When the (1 0 -1) surface of Ca2CoRu3B4 [C2] (ISPIN = 1) is calculated with r2SCAN, the surface energy σ is 1.85 J/m2. We ran r2SCAN on TmHg [Pm-3m] and found that its D_calc is 12.74 g/cm3, its E_compound − E_competing phases is -85 meV/atom and its DOS(EF) is 0.57 per eV per atom. When Co4Pt12Si16H [Pm] (no spin) is calculated with r2SCAN, the formation energy per atom is -0.59 eV per atom. When SrGa2B2O7 [Cmcm] is calculated with r²SCAN+rVV10, the formation energy per atom is -2.61 eV per atom. We ran r²SCAN+rVV10 on Ge3Se4 [C2/m] and found that its D_calc is 5.59 g/cm3, its E_compound − E_competing phases is 105 meV/atom, its cohesion energy is 3.44 eV per atom and its DOS(EF) is 0.32 per eV per atom. When SrTiO3 (Pm-3m) is measured, the density is 5.11 g/cm³ (theoretical full density). We ran r2SCAN on cubic SrTiO3 [Pm-3m] and found that its D_calc is 5.11 g/cm3, its E_compound − E_competing phases is -46 meV/atom and its cohesion energy is 6.44 eV per atom. When the (111) surface of Bi2GaO5 [Cc] is calculated with r2SCAN, the surface energy σ is 0.66 J/m2. We ran r²SCAN+rVV10 on hexagonal ZrRuAs and found that its D_calc is 9.09 g/cm3, its E_compound − E_competing phases is 6 meV/atom, its cohesion energy is 6.21 eV per atom and its DOS(EF) is 0.78 per eV per atom. We ran r²SCAN+rVV10 on ScTe3 [P21/m] and found that its energy barrier for interlayer sliding is 3.92 meV Å⁻² and its sliding barrier ΔE_slide (larger value if there are two inequivalent gaps) is 3.92 meV Å⁻². We ran r2SCAN on BaPt5Si12 [C2/m] and found that its K0 is 144 GPa. We ran r2SCAN on the (1 1 0) surface of ZnNi2O4 [I41/a] (remark: on (110), with the saddle 0.15 eV below the gas) and found that its r²SCAN barrier height Eb for dissociative chemisorption of gaseous NH3 is 0.00 eV. When BeNi7Sn8(BO3)16 [R-3] (temperature: 300) is calculated with PET-OMat, anharmonic (SCPH), static frequency at 300 K, on a structure that the potential relaxed and DFT didn't, the static SCPH frequency of the lowest zone-center optical mode at 300 K using an MLIP is -121 cm⁻¹. We ran r²SCANh on Ag8Al7BO16 [P1] and found that its total magnetic moment per atom is 0.00 μ_B/atom. When YSi3 [I4/mmm] is calculated with PBEsol, the formation energy per atom is -0.46 eV per atom. We ran r²SCAN+rVV10 on KV2Te3 [R-3m] and found that its volume per atom is 27.4 Å³ per atom. We ran a hybrid's calculation of manganese's light (HSE06 ΔSCF on r²SCAN+U's structure, scaled to measurement) on CaInBr3 [Cmcm] and found that its emission energy Eem of Mn²⁺ is 2.023 eV. When Ta4NiGa [P4/mcc] is calculated with r2SCAN, the volume per atom is 16.2 Å³ per atom. When Cu(i) in Y2Ru2O7 [Fd-3m] is calculated with r2SCAN, the relaxation volume of one Cu interstitial is 9.4 Å³ and the Cu-induced change in net cell magnetic moment (one atom added) is 0.09 μ_B. When Ba2Ag2Te3 [R-3m] is calculated with r2SCAN, the total magnetic moment per atom is 0.00 μ_B/atom. We ran r2SCAN on CaPd2Ge2 [I4/mmm] and found that its volume per atom is 18.8 Å³ per atom. When ZnInON [Pca21] is calculated with the study of doping limits (r²SCAN, against HSE06's band edges), the CBM energy minus n-type Fermi-level pinning energy is -1.09 eV and the p-type Fermi-level pinning energy above the valence-band maximum is 1.41 eV. When Nb5Pt3 [Cmmm] is calculated with r2SCAN, the volume per atom is 16.8 Å³ per atom. When C(i) in GeSi3O8 [P3221] is calculated with the study of a defect (r²SCAN, against HSE06's band edges), the ΔEf of the defect at midgap under optimal growth conditions for its formation is 4.06 eV and the formation energy of the interstitial with the Fermi level at midgap, referenced to the pure element is 4.06 eV. We ran r²SCAN+U on Mn3TeO8 [P1] and found that its volume per atom is 10.3 Å³ per atom. When NiAs (P63/mmc) is measured, the volume is 14.07 Å³/atom (diffraction). When niccolite (NiAs) is calculated with r²SCAN-L, the volume per atom is 14.4 Å³ per atom. When LaBN2 [P-1] is calculated with DD-r²SCANH with spin-orbit coupling, the calculated bandgap energy is 3.57 eV. When RbPt5Ge2 [P4/mmm] is calculated with r2SCAN, the D_calc is 11.63 g/cm3, the E_compound − E_competing phases is 141 meV/atom, the cohesion energy is 4.88 eV per atom and the DOS(EF) is 0.56 per eV per atom. When CaZn2P2 [P-3m1] is calculated with QSGW with the vertex, the Eg (QSGW with vertex corrections) is 1.86 eV and the Eg^dir (QSGW + vertex) is 2.15 eV. When the (10-10) surface of Th5Pb4 [P63/mcm] is calculated with r2SCAN, the non-dissociative NH3 adsorption energy with the r2SCAN functional is -1.07 eV. We ran r2SCAN on Ba2Zn2(AsO4)2(TeO3) [P21/c] and found that its formation energy per atom is -1.97 eV per atom. We ran r²SCAN+rVV10 on Ca2WO5 [Pnma] and found that its formation energy per atom is -2.98 eV per atom. When ZrBi2 [Pnnm] is calculated with r2SCAN, the D_calc is 10.33 g/cm3, the E_compound − E_competing phases is -29 meV/atom, the cohesion energy is 3.77 eV per atom and the DOS(EF) is 0.20 per eV per atom.